Simulation summary

At the DFT (PBEsol) level, ZnHg2Cd3S6 [P3m1] shows an elastic Debye temperature of 205.4 K. According to r2SCAN meta-GGA, PbAg6Mg5 [Immm] has an elastic Debye temperature of 230.0 K. At the PET-OMat-S (machine-learned potential) level, FePdSrSb2 [F222] shows an elastic Debye temperature of 213.1 K. At the PET-OMAD-S (machine-learned potential) level, PtSbSe [P3m1] shows an elastic Debye temperature of 173.9 K. According to DFT (PBEsol), ordered Cd0.75Zn0.25Se [R3m] has an elastic Debye temperature of 197.1 K. As measured, IrGe (Pnma) has a Debye temperature of 160 K (polycrystal, calorimetric, T^3 term of normal-state low-temperature heat capacity). According to r2SCAN meta-GGA, IrGe [C2/m] has an elastic Debye temperature of 343.1 K. According to DFT (PBEsol), Cu3Pt2Ir [Pmmm] has an elastic Debye temperature of 302.9 K. According to SOGGA, Ba4AsBr5 [Immm] has an elastic Debye temperature of 156.6 K. According to DFT (PBEsol), LuMg2SbO6 [R3] (keeping the Mg2ScSbO6 lattice) has an elastic Debye temperature of 543.1 K. At the HSEsol level, CuOsSc2 [P4/mmm] shows an elastic Debye temperature of 341.6 K. At the r2SCAN meta-GGA level, PtCoZr2Si2 [C2/m] shows an elastic Debye temperature of 477.3 K. At the PET-OMat-S (machine-learned potential) level, La4PTe3 [R-3m] shows an elastic Debye temperature of 217.6 K. According to DFT (PBEsol), RhW [Pmma] has an elastic Debye temperature of 433.3 K. At the r2SCAN meta-GGA level, La3MgN [Pmmm] shows an elastic Debye temperature of 230.1 K. At the PET-MAD-S 1.6 (machine-learned potential) level, Al5N3PAs [Imm2] shows an elastic Debye temperature of 611.8 K. According to DFT (PBEsol), BiMoTi2Zr4 [Amm2] has an elastic Debye temperature of 254.2 K.